Simulation summary

* AlTb3 in Pm-3m, uniaxial strain ε = -2% along [111]: GGA-PBE total magnetic moment per atom 4.46 μB/atom
* trigonal K1.5Na0.5CrO4, uniaxial strain ε = +1% along [0001]: GGA-PBE computed E_g 2.97 eV
* strontium yttrium tantalate (Sr2YTaO6) in Amm2, fixed Sr2ScTaO6 cell: GGA-PBEsol (remark: doubtful) effective mass of electrons 0.52 m₀
* β-tridymite silica: RPBE computed E_g 5.44 eV; vs measured: SiO2 (α-quartz, P3121): band gap 8.9 eV
* ordered Ga0.5Al1.5S3 in R-3: SevenNet-l3i5 (machine-learned potential) min. optical phonon freq. at Γ (imag. as negative) 101.8 cm^-1
* O3-sodium cobalt oxide, -4.5% strain along the [0001] axis, no transverse cell relaxation: GGA-PBEsol (remark: without LO-TO splitting) highest Γ-point phonon frequency 600 cm^-1; vs measured: unstrained NaCoO2 (R-3m): highest zone-centre phonon 586 cm⁻¹ (powder, Raman scattering)
* Sn2GeSe6, 2D form, biaxial in-plane strain ε = +1.5%: GGA-PBEsol CBM depth below vacuum 5.48 eV
* VNb2TaO8 in P2/m: MACE-MPA-0 (machine-learned potential) min. optical phonon freq. at Γ (imag. as negative) 48.74 cm^-1
* L1₁-ordered PtCu: rSCAN electronic density of states near the Fermi level (within about 0.2 eV) 0.400 states/eV per atom, avg. Fermi velocity v_F 7.876 10⁵ m/s
* Bi3Te2Se in P3m1, -0.5% biaxial strain parallel to (0001): GFN1-xTB (tight binding) atomic volume 29.4 A^3/atom
* InBP2 in P3m1: revPBE atomic volume 18.7 A^3/atom
* ZnNi2TiSr in Amm2, -2% biaxial strain parallel to (001): r2SCAN meta-GGA longest Sr–X distance (X = first-shell neighbor) 3.429 Å, strain perpendicular to the (001) plane 2.123 %
* ordered Nb0.5Ta0.5Ge in P4/mmm: DFT-LDA elastic Debye temperature θ_D 328.6 K
* R-niobium pentoxide: AM05 computed E_g 1.97 eV; vs measured: Nb2O5 (phase not stated): band gap 3.4 eV (n-type)
* ordered Al0.5In0.5GaO3 in P-3m1, +0.5% biaxial strain parallel to (0001): PET-MAD-S 1.6 (machine-learned potential) E(ε) − E(0) 0.718 meV per atom, direction-averaged in-plane stress σ_ip (positive for tension) 2.122 GPa
* potassium iodide (KI) in Fm-3m: GGA-PBEsol atomic volume 43.1 A^3/atom; vs measured: volume 43.78 Å³/atom (diffraction)
* AgNa3H4O4 in Cm: HSE06@PBE computed smallest direct gap 3.022 eV
* CrB-type AlHf, 15 GPa: GGA-PBE atomic volume 17.2 A^3/atom
* WMo3N4 in P-6m2: GGA-PBEsol electronic density of states near the Fermi level (within about 0.2 eV) 0.358 states/eV per atom
* GaCoFe2 in Fm-3m: GGA-PBEsol atomic volume 11.3 A^3/atom; vs measured: volume 11.99 Å³/atom (diffraction)
* Bi2Na in Fd-3m: PET-OMAD-S (machine-learned potential) min. optical phonon freq. at Γ (imag. as negative) 15.29 cm^-1
* 1T-HfSe2 in P-3m1, +3% biaxial strain in the (0001) plane, other dimensions held: CHGNet 0.3.0+D3(BJ) (machine-learned potential) E(ε) − E(0) 9.985 meV per atom, direction-averaged in-plane stress σ_ip (positive for tension) 1.984 GPa
* FeNi in P-6m2, [1-100]–[0001] shear strain: +4.5%: EAM (force field) E(ε) − E(0) 2.460 meV per atom, shear stress component 1.439 GPa
* NbHfN2 in P4/mmm: r2SCAN meta-GGA atomic volume 11.2 A^3/atom
* Bi2SeTe2, 2D form: BLYP computed smallest direct gap 1.289 eV
* ZrVMoN3 in P3m1, at 4.5 GPa: r2SCAN meta-GGA electronic density of states near the Fermi level (within about 0.2 eV) 0.565 states/eV per atom
* MoNi in R-3m: PET-OMat-S (machine-learned potential) enthalpy of formation 0.19 eV per atom
* BiNbSe4 in Cmmm: GGA-PBE N(E_F) 0.249 states/eV per atom
* Ge2SiN4 in Cc, uniaxial strain ε = -2% along [010]: GGA-PBEsol (remark: doubtful) hole eff. mass (directional harmonic avg.) 1.337 m₀
* Janus SnSSe in P3m1: PBE0@PBE computed E_g 2.09 eV; vs measured: SnSSe (alloy, P-3m1): band gap 1.59 eV (nanostructure, diffuse reflectance)
* rhombohedral barium titanate, +1.6% biaxial strain parallel to (0001): rigid-ion Morse (force field) (remark: doubtful) E(ε) − E(0) 7.401 meV per atom, direction-averaged in-plane stress σ_ip (positive for tension) 5.623 GPa
* Tl3AsSe3 in R3m, on the lattice of Tl3AsS3: GGA-PBE effective mass of electrons 0.23 m₀